DFT results

SnWO₅ in I4mm, No. 107, at 6 GPa; DFT-PBE; volume 17.9 Å^3/atom
monoclinic InSe in C2/m, No. 12; r²SCAN+D3(BJ); lowest Γ-point phonon frequency excluding acoustic modes (imaginary reported as negative) 62.25 cm^-1
ZrHfSi₂ in Pmmm, No. 47, in the unit cell of ZrTiSi₂; LAK (remark: doubtful); density of states within about 0.2 eV of the Fermi energy 0.346 states/eV per atom
AlB₃N₂P₂ in P3m1, No. 156, under biaxial strain of -1.2% in the (0001) plane; PBE+D3(BJ); density of states within about 0.2 eV of the Fermi energy 0.162 states/eV per atom; average in-plane stress (σxx + σyy)/2 (tensile > 0) -7.878 GPa
CuZr in Pm3̄m, No. 221, under biaxial strain of +1.5% in the (111) plane; DFT-PBE (remark: doubtful); density of states within about 0.2 eV of the Fermi energy 1.249 states/eV per atom
Mg₇V in I4/mmm, No. 139; DFT-PBE; net magnetization 0.00 μ_B/atom
simple cubic Bi in Pm-3m; MACE-MPA-0 (machine-learned potential); Hill shear modulus 14.28 GPa; Young's modulus E in the Hill approximation 38.41 GPa; C11 111.9 GPa; C12 5.91 GPa; C44 3.35 GPa; Poisson's ratio (Hill) 0.345 [lab value: Bi (R-3m): shear modulus 12 GPa (static), Poisson's ratio 0.33 (isotropic); Bi (rhombohedral, R-3m): Young's modulus 32 GPa]
FeSe, ultrathin sheet, biaxial strain ε∥ = -0.8%; DFT-PBE (remark: doubtful); mean nearest-neighbour distance 2.299 Å; vertical distance between the top and bottom atoms 2.795 Å; shortest bond length from Se to its first coordination sphere 2.299 Å; d_max from Se to its first coordination shell 2.299 Å
GaTe, ultrathin sheet, biaxial strain ε∥ = +1.5%; DFT-PBEsol; electron affinity 3.88 eV
MoS₂, ultrathin sheet, biaxial strain ε∥ = -1.2%; Stillinger-Weber (force field); E_strained − E_unstrained 3.505 meV/atom; mean in-plane stress (σxx + σyy)/2 (negative in compression) -1.718 N/m
K6Si2O7 in P21/c, +1.5% biaxial strain in the (100) plane; DFT-r2SCAN; d_max from O to its first coordination shell 1.687 Å; lattice strain perpendicular to the (100) planes -1.243 %
NiVAs₂ in Pmn2₁, No. 31; DFT-PBE; net magnetization 0.25 μ_B/atom
SrAgSeBr in P4/nmm, No. 129; PET-MAD-S 1.6 (machine-learned potential); Hill shear modulus 13.35 GPa; Young's modulus E in the Hill approximation 35.69 GPa; C11 62.13 GPa; C12 27.75 GPa; C13 27.40 GPa; C33 43.10 GPa
alpha-BeSO₄; DFT (LDA); computed VBM–CBM gap 6.90 eV
KLaSn₂O₆ in Amm2, No. 38, in the unit cell of KLaTi₂O₆; DFT-PBEsol (remark: doubtful); lowest Γ-point phonon frequency excluding acoustic modes (imaginary reported as negative) 100.8 cm^-1
Co₃Pt₂Pd in P4/mmm, No. 123; DFT-PBEsol; volume 12.8 Å^3/atom
zinc-blende GaSb in F-43m, at 2 GPa; DFT (LDA); enthalpy with the R3̄m phase taken as zero -307.2 meV/atom
Si₂CN₄ in Aea2, No. 41, under biaxial strain of +1.2% in the (001) plane; MACE-MPA-0+D3(BJ) (machine-learned potential); volume 13.6 Å^3/atom
VTaGe₄ in Pmc2₁, No. 26; DFT-r2SCAN; computed VBM–CBM gap 0.00 eV
B2 CuZn, under biaxial strain of -2.4% in the (110) plane; DFT-PBE; volume 12.7 Å^3/atom [lab value: unstrained CuZn (Pm-3m): volume 12.77 Å³/atom (diffraction)]
Ga2SeS in P-6m2; DFT-r2SCAN (remark: doubtful: it includes the strain energy of another functional's geometry); formation energy -0.73 eV per atom
BiTiAl2O6 in R3; PET-OMat-S (machine-learned potential); volume 10.6 Å^3/atom
Hf2Zr3Ti2N7 in C2/m; DFT-PBEsol; formation energy -1.94 eV per atom
WMoN₂ in P3̄m1, No. 164; DFT-r2SCAN; density of states within about 0.2 eV of the Fermi energy 0.416 states/eV per atom; average vF 7.682 10⁵ m/s
HfMoN2O2 in C2/m; DFT-HSE06; computed VBM–CBM gap 1.70 eV
KAuS in Cmcm, No. 63, -2.4% strain applied along the [001] axis; AM05; volume 28.4 Å^3/atom [lab value: unstrained KAuS (Cmcm): volume 26.89 Å³/atom (diffraction)]
Ga₂AlN₃ in P3m1, No. 156, under biaxial strain of +4.5% in the (0001) plane; HSE06@PBE; computed VBM–CBM gap 2.87 eV [lab value: Ga2AlN3 (alloy, P63mc): band gap 4.09 eV (film, photoluminescence peak)]
LiCuIn₂Se₄ in I4̄, No. 82; PET-OMAD-S (machine-learned potential) (remark: without LO-TO splitting); top zone-centre optical mode 363 cm^-1
Ga₂AlSb₃ in P3m1, No. 156; PET-MAD-S 1.6 (machine-learned potential); volume 29.1 Å^3/atom
MoSeTe, ultrathin sheet, uniaxially strained in-plane by +1.5%, normal to a shortest lattice vector; DFT-PBEsol (remark: doubtful); VBM depth below vacuum 5.56 eV
Co₂AgCu in R3m, No. 160, under biaxial strain of -1% in the (0001) plane; EAM (force field); E_strained − E_unstrained 2.036 meV/atom; average in-plane stress (σxx + σyy)/2 (tensile > 0) -2.548 GPa
wurtzite InAs in P63mc; GFN1-xTB (tight binding); C44 11.54 GPa; Poisson's ratio (Hill) 0.373; empirically estimated Vickers hardness 2.218 GPa; polycrystalline longitudinal sound velocity 3.596 km s⁻¹; aggregate shear-wave velocity VS 1.619 km s⁻¹; θD from elastic constants 178.8 K [lab value: InAs (F-43m): Poisson's ratio 0.3, Knoop hardness 330 kgf/mm² (298 K), longitudinal speed of sound 4.2 km/s, transverse speed of sound 2.35 km/s, Debye temperature 249 K (bulk value)]